Computed values

| Crystal | Space group | Case | Method | Remark | Average volume per atom [Å³ per atom] | experimental value |
|---|---|---|---|---|---|---|
| tetragonal AgIn2AsS2 | I-4m2 | at 1 GPa | DFT-HSE06 | - | 25.6 | - |
| CsNa2SbSe2S2 | Fmm2 | - | DFT-r2SCAN | - | 31.5 | - |
| rhombohedral MgHfO3 (magnesium hafnate) | R3c | - | MACE-MPA-0 (machine-learned potential) | - | 11.7 | - |
| rhombohedral Zr3Nb3N4 | R32 | - | DFT-HSE06 | - | 13.1 | - |
| tetragonal PtHg2Zn3 | P4/mmm | - | DFT (LDA) | doubtful: it relaxed to a cell whose proportions differ from the given one's by over 8% | 15.4 | - |
| orthorhombic Mn2FeNi | Pmm2 | at 2 GPa | SG4 | - | 10.1 | - |
| zinc-blende magnesium telluride | - | biaxially strained by +1.6% in the (001) plane | DFT-r2SCAN | - | 34.0 | unstrained MgTe (P63mc): volume 33.00 Å³/atom (diffraction) |
| tetragonal Zr2MoMg | P4/mmm | - | mBEEF | - | 20.3 | - |
| InBiS2 | C2/m | - | DFT-PBEsol | - | 25.4 | - |
| orthorhombic CuAl2 (copper dialuminide) | Cmcm | - | DFT (LDA) | - | 13.9 | CuAl2 (I4/mcm): volume 14.96 Å³/atom (diffraction) |
| trigonal SnBi4Se7 | P-3m1 | - | rVV10 | - | 29.7 | - |
| tetragonal ScZr3 | P4/mmm | - | DFT-PBEsol | - | 22.5 | - |
| rhombohedral PbAs2Te4 | R-3m | - | rVV10 | - | 31.2 | - |
| cubic Rh4Sn3Pb5 | P-43m | uniaxial strain ∥ [110]: +2.4% | DFT-r2SCAN | - | 23.2 | - |
| Pt2Pd | I4/mmm | - | PET-MAD-S 1.6 (machine-learned potential) | - | 15.2 | - |
| orthorhombic FeIr5 | Cmmm | uniaxial strain ∥ [100]: +2.4% | PET-OMat-S (machine-learned potential) | - | 14.2 | - |
| trigonal HfZr2VN4 | P3m1 | - | PET-OMat-S (machine-learned potential) | - | 11.1 | - |
| rhombohedral MgZr2N | R-3m | - | DFT-r2SCAN | - | 18.0 | - |
| tetragonal AgAlSe2 (silver aluminium selenide) | P42/m | - | MACE-MPA-0 (machine-learned potential) | - | 32.1 | AgAlSe2 (I-42d): volume 23.83 Å³/atom (diffraction) |
| Ti2W3 | R-3m | +1% biaxial strain in the (0001) plane | DFT-r2SCAN | - | 16.1 | - |
| orthorhombic Co2PtNiAlSi | I212121 | - | HISS | - | 13.0 | - |
| hexagonal Hf3NbN4 | P-6m2 | - | MACE-MPA-0 (machine-learned potential) | - | 11.4 | - |
| triclinic CaZrPbO5 | P-1 | - | DFT-r2SCAN | - | 14.2 | - |
| TaV2C2 | R-3m | - | DFT (LDA) | - | 10.7 | - |